Calculated properties

We ran r2SCAN on ScRu3Pd3P4 [P-6] and found that its net magnetization is 0.00 μB/atom.
As measured, Al1 As1 (F-43m) has an ionisation energy of 6 eV and an electron affinity of 3.5 eV (300 K). When Al1 As1 (110) is calculated with band alignment in G0W0 (on r2SCAN's bands), the G₀W₀ ionisation potential (IP) is 6.41 eV and the E_vac − E_CBM (G0W0, most stable face) is 3.90 eV.
We ran r2SCAN with spin-orbit coupling on Be2 Po1 Te1 [P3m1, no. 156] and found that its valence-band-edge spin splitting calculated with r²SCAN is 0.000 meV, its Rashba spin-orbit coupling strength at the top of the valence band in r2SCAN is 0.01 eV Å, its CBM spin splitting (r2SCAN) is 5 meV, its Rashba coupling strength αR at the bottom of the conduction band in r2SCAN is 0.32 eV Å and its single-axis share of the spin texture at the conduction band minimum in r²SCAN is 98 %.
We ran our DFT code (PBE-D3) on the CH₂F₂ structure and found that its lattice energy (U) is 26.7 kJ/mol, its mole volume is 33.7 cm³/mol and its ρ_calc is 1.54 g/cm3.
When Pb2BiF7 [Cm] is calculated with r2SCAN, the volume per atom is 15.7 A^3/atom.
We ran r2SCAN on TaRe2Si2 [I4/mmm] and found that its crystal density is 14.24 g/cm3, its energy relative to the most stable decomposition products is 12 meV per atom, its cohesion energy is 6.93 eV per atom and its density of states at the Fermi level is 0.34 per eV per atom.
When Ba1 La2 O5 Pt1 [P4/mbm, no. 127] is calculated with r2SCAN, the theoretical minimum direct band gap is 3.04 eV.
As measured, Ac1 Cl3 (P63/m) has a volume of 28.74 Å³/atom (diffraction). When Ac1 Cl3 [P6₃/m, no. 176] is calculated with r2SCAN, the volume per atom is 29.4 A^3/atom.
When Cl1 O2 Sb1 Zn1 [Cmcm, no. 63] is calculated with r2SCAN+rVV10, the theoretical minimum direct band gap is 3.00 eV.
We ran VASP (PBEsol with hybrid band edges) on SnS doped to 10^18.8 cm⁻³ with sodium and grown at 400 °C with the anion chemical potential a fraction 0.9 of the way from the anion-poor to the anion-rich limit and found that its log10 p (cm^-3) is 18.91, its thermal ionisation energy of the acceptor is 0.00140 eV and its supersaturation in energy terms is -0.328 eV.
We ran PBEsol on MgZn₃Se₄ on +0.9%-strained Ga₃InAs₄ (cation first) and found that its absolute value of the barrier strain is 1.92 %.
When BaRe2P2 [I4/mmm] is calculated with r2SCAN, the formation energy from the elements is -0.63 eV per atom.